Compound	Space group	System	Theory	Remark	Result	experimental value
Co<sub>3</sub>Au<sub>3</sub>Sn<sub>2</sub>	Amm2, no. 38	-	GGA-PBEsol	-	formation energy per atom 0.16 eV per atom	-
α-lithium nitride	-	-	PBE0	-	calculated electronic band gap 2.73 eV	band gap 2.18 eV (hexagonal alpha-Li3N, single crystal, optical measurement)
TiNbO<sub>4</sub>	I-4m2, no. 119	+1.2% biaxial strain parallel to (001)	vdW-DF	-	mean atomic volume 13.0 Å³ per atom	-
Ti<sub>6</sub>AgAu	P4/mmm, no. 123	P4/mmm-type order, 33% pairs of dissimilar atoms	optB86b-vdW	-	N(E) within ~0.4 eV of E<sub>F</sub> 1.598 states/eV per atom	-
WMoO<sub>6</sub>	P2<sub>1</sub>/m, no. 11	-	rev-vdW-DF2	-	mean atomic volume 12.7 Å³ per atom	-
L12 Au3Ni	Pm-3m	-	GGA-PBEsol	-	lowest zone-centre optic mode frequency (negative when imaginary) 91.26 cm^-1	-
LuGaPAs	Pmm2, no. 25	+1.6% biaxial strain parallel to (010)	PET-OMat-S (machine-learned potential)	-	mean atomic volume 27.1 Å³ per atom	-
HfS<sub>3</sub> (hafnium trisulfide)	P2<sub>1</sub>/m, no. 11	-	PBE+D3(BJ)	-	hole effective mass m<sub>h</sub>* harmonically averaged over directions 0.663 m0	-
WSSe	P-6m2, no. 187	+1.5% biaxial strain parallel to (0001)	GFN1-xTB (tight binding)	-	mean atomic volume 18.4 Å³ per atom	-
TaWAl<sub>10</sub>	P312, no. 149	+1.2% strain applied along the [11-20] axis	GGA-PBE	-	E<sub>strain</sub> 1.300 meV per atom; uniaxial stress σ (positive in tension) 2.185 GPa	-
Mg<sub>2</sub>Cd<sub>3</sub>SeTe<sub>4</sub>	Cm, no. 8	in the Mg<sub>2</sub>Zn<sub>3</sub>SeTe<sub>4</sub> lattice	vdW-DF-cx	-	electron effective mass 0.13 m0	-
BaSrFeBiO<sub>6</sub>	F-43m, no. 216	+3.6% biaxial strain parallel to (001)	MACE-MPA-0 (machine-learned potential)	not the ground state	E<sub>strain</sub> 23.19 meV per atom; average in-plane stress (σ<sub>xx</sub> + σ<sub>yy</sub>)/2 (tensile > 0) 6.797 GPa	-